Computed values

1. ferroelectric H2O4PRb, neutral V_H defect, simulation box of 32 atoms: PBEsol+SOC total magnetization of the cell 1 μB, max. atomic spin moment ms 0.413 μB, largest magnitude of the atomic orbital moment μL 0.003 μB
2. tetragonal Co2Fe3 (No. 139): LDA magnetic moment per atom 2.22 μ_B/atom
3. cubic AlCoRuTa (No. 216): r2SCAN density of states within about 0.4 eV of the Fermi energy 0.344 states/eV per atom, spin polarisation near the Fermi level 96.70 %, max. atomic spin moment ms 1.165 μB
4. MoO2, (110) film, about 10 Å thick, with Se for the outermost O: HSE06 density of states within about 0.2 eV of the Fermi energy 0.347 states/eV per atom
5. monoclinic BiPt2SbSe2 (No. 6): BEEF-vdW energy of mixing ΔE_mix (reference states: PtSbSe and PtBiSe, both in space group Pmn21) 0.365 meV/atom
6. Sc3AsTe3 (P21/m), (010) surface, 9.9 Å film: r2SCAN ionization potential 5.32 eV
7. monoclinic Cu2GaY2 (No. 15), (010) surface plane, 5.4 Å thick film: HSE06 (remark: doubtful: it includes the strain energy of another functional's geometry) γ_surf 1.28 J/m^2
8. tetragonal AlHfPd5 (No. 123), Cd_Pd defect (12-fold site), sublattice concentration 1/20: HSE06 density of states within about 0.4 eV of the Fermi energy 0.116 states/eV per atom
9. InAl5P2As4 (P1), neutral As vacancy (site 3 of 4), 24-atom cell, from the pure elements: MS0 (remark: doubtful: it includes the strain energy of another functional's geometry) E_form 3.97 eV
10. AlB2Fe2 MAB phase: r2SCAN density of states within about 0.4 eV of the Fermi energy 0.195 states/eV per atom, spin polarisation near the Fermi level 25.35 %, max. atomic spin moment ms 1.603 μB; vs observed: ordered moment 1.4 μB (orthorhombic AlFe2B2 type, for Fe, neutron powder diffraction)
11. orthorhombic Cs2Te3 (No. 36), (110) surface plane, 6.9 Å thick film: PBEsol computed Eg 1.07 eV
12. rhombohedral Al3Pt4Sc (No. 166), (11-20) surface plane, 4.3 Å thick film: MACE-MPA-0 (machine-learned potential) γ_surf 1.26 J/m^2
13. AlB2-type B2Cr (No. 191), Re_Cr defect, sublattice concentration 1/8: PBEsol+DMFT largest long-lived d-shell local moment in the paramagnetic state 1.393 μB, largest unscreened (instantaneous) d-shell local moment 2.263 μB
14. tetragonal AgNbZr2 (No. 123), (110) surface plane, 4.8 Å thick film: HSE06 density of states within about 0.2 eV of the Fermi energy 0.960 states/eV per atom
15. hexagonal CoIrTa (No. 194), Nb_Ta defect, 16.7% Nb substitution: HISS density of states within about 0.4 eV of the Fermi energy 0.450 states/eV per atom
16. orthorhombic CoHf6Pd2 (No. 38), (010) surface plane, 6.9 Å thick film: BEEF-vdW density of states within about 0.2 eV of the Fermi energy 1.089 states/eV per atom